| Formula | Space group | Theory | Calculated band gap [eV] | experimental value |
|---|---|---|---|---|
| Nb3F7 | #64 | HSE06 hybrid DFT | 1.9 | - |
| InTe | P63/mmc | HSE06 hybrid DFT | 0.9 | InTe (P63/mmc): band gap = 2.1 eV (film, 1 layer, scanning tunnelling spectroscopy) |
| Sn2Zn2Ir12Sc4Cs | #65 | r2SCAN meta-GGA | 0.0 | - |
| Na4B3H12Br | #111 | r²SCAN+rVV10 | 6.5 | - |